Calculated properties

With GGA-PBEsol, we obtain for TaGeW<sub>2</sub>Si<sub>2</sub> [#38] a formation energy per atom of 0.06 eV/atom.
With GGA-PBEsol, we obtain for Ta2P [Pnma] a formation energy per atom of -0.74 eV/atom.
With PET-OMat-S (machine-learned potential), we obtain for Ti<sub>3</sub>MoCo<sub>4</sub> [#166] a formation energy per atom of -0.25 eV/atom.
With TM, we obtain for Pt<sub>2</sub>CuZn [#65] a formation energy per atom of -0.37 eV/atom.
With r²SCAN, we obtain for Ge<sub>6</sub>SnS<sub>3</sub>Se<sub>4</sub> [#8] (remark: doubtful: it includes the strain energy of another functional's geometry) a formation energy per atom of -0.18 eV/atom.
Calculations on In3Al2N5 [C2/m] with PET-OMAD-S (machine-learned potential) yield a formation energy per atom of -0.32 eV/atom.
Calculations on Ca<sub>4</sub>HgPb<sub>2</sub> [#166] with PBEsol+D3(BJ) yield a formation energy per atom of -0.65 eV/atom.
With GGA-PBEsol, we obtain for MgCd<sub>2</sub>Sn<sub>2</sub>O<sub>5</sub> [#8] a formation energy per atom of -1.38 eV/atom.
Calculations on Ta<sub>2</sub>HfS<sub>2</sub>Se<sub>4</sub> [#156] with rev-vdW-DF2 yield a formation energy per atom of -1.03 eV/atom.
Calculations on TaNbS5 [Pm] with GGA-PBEsol yield a formation energy per atom of -0.66 eV/atom.
With GGA-PBEsol, we obtain for RhCo6Pd [P-6m2] a formation energy per atom of 0.02 eV/atom.
With r2SCAN+rVV10, we obtain for Sn2HfF8 [C2/m] (remark: doubtful: it includes the strain energy of another functional's geometry) a formation energy per atom of -3.19 eV/atom.
Calculations on 211 MAX phase vanadium aluminum carbide with PET-OMat-S (machine-learned potential) yield a formation energy per atom of -0.55 eV/atom. Measurements on it find a formation enthalpy of -188 kJ/mol (give or take 0.037, at 298 K, from a reaction's equilibrium temperature).
With MACE-MPA-0 (machine-learned potential), we obtain for CuGa<sub>2</sub>AlO<sub>5</sub> [#156] (remark: doubtful: it includes the strain energy of another functional's geometry) a formation energy per atom of -1.80 eV/atom.
Calculations on CuAlSeTe [#160] with r²SCAN yield a formation energy per atom of -0.45 eV/atom.
Calculations on Mo<sub>5</sub>Al<sub>2</sub>C<sub>3</sub> [#166] with SevenNet-l3i5 (machine-learned potential) yield a formation energy per atom of -0.14 eV/atom.